DFT results

LDA gives LaAgO2 (R-3m) (+2% uniaxial strain along [0001], other dimensions held) (remark: without LO-TO splitting) a highest optical phonon frequency at Γ of 578 cm⁻¹.
rigid-ion Morse (force field) predicts that ordered Sn0.25Si0.75O2 (P3m1) (remark: without LO-TO splitting) has a highest optical phonon frequency at Γ of 1134 cm⁻¹.
r2SCAN gives ruthenium diboride (Pmmn) (remark: without LO-TO splitting) a highest optical phonon frequency at Γ of 833 cm⁻¹.
PET-OMat-S (machine-learned potential) gives ordered Fe2Sb0.5As0.5 (P4mm) (remark: without LO-TO splitting) a highest optical phonon frequency at Γ of 252 cm⁻¹.
Measurements on unstrained PbSe (Fm-3m) find a zone-centre TO phonon of 44 cm⁻¹ (300 K). PET-OMAD-S (machine-learned potential) gives clausthalite (lead(II) selenide) ((111)-plane biaxial strain: +2%) (remark: without LO-TO splitting) a highest optical phonon frequency at Γ of 54 cm⁻¹.
Measurements on AlSb (F-43m) find a highest zone-centre phonon of 319 cm⁻¹ (infrared reststrahlen reflectivity). LDA predicts that aluminum antimonide (F-43m) (remark: without LO-TO splitting) has a highest optical phonon frequency at Γ of 317 cm⁻¹.
When unstrained Si (diamond cubic, Fd-3m) is measured, the highest zone-centre phonon is 520 cm⁻¹ (single crystal, micro-Raman). PET-MAD-S 1.6 (machine-learned potential) predicts that silicon-III ((001)-plane biaxial strain: -1.5%) (remark: without LO-TO splitting) has a highest optical phonon frequency at Γ of 474 cm⁻¹.
LDA gives InAlSb2 (P-4m2) (-2.25% biaxial strain in the (001) plane, other dimensions held) (remark: without LO-TO splitting) a highest optical phonon frequency at Γ of 330 cm⁻¹.
Experimentally, Si0.5Ge0.5 (diamond-type random alloy, Fd-3m) has a highest zone-centre phonon of 490 cm⁻¹ (film, 300 K, Raman scattering). PET-OMAD-S (machine-learned potential) gives ordered Si0.5Ge0.5 (P3m1) ((0001)-plane biaxial strain: +1.5%) (remark: without LO-TO splitting) a highest optical phonon frequency at Γ of 457 cm⁻¹.
MACE-MPA-0 (machine-learned potential) gives BaSrNb2O6 (Fm-3m) (remark: without LO-TO splitting) a highest optical phonon frequency at Γ of 657 cm⁻¹.
PET-OMat-S (machine-learned potential) gives Pt3NiGe2Si2 (Pm) (remark: without LO-TO splitting) a highest optical phonon frequency at Γ of 395 cm⁻¹.
PET-OMat-S (machine-learned potential) predicts that palladium diarsenide (Pa-3) (remark: without LO-TO splitting) has a highest optical phonon frequency at Γ of 252 cm⁻¹.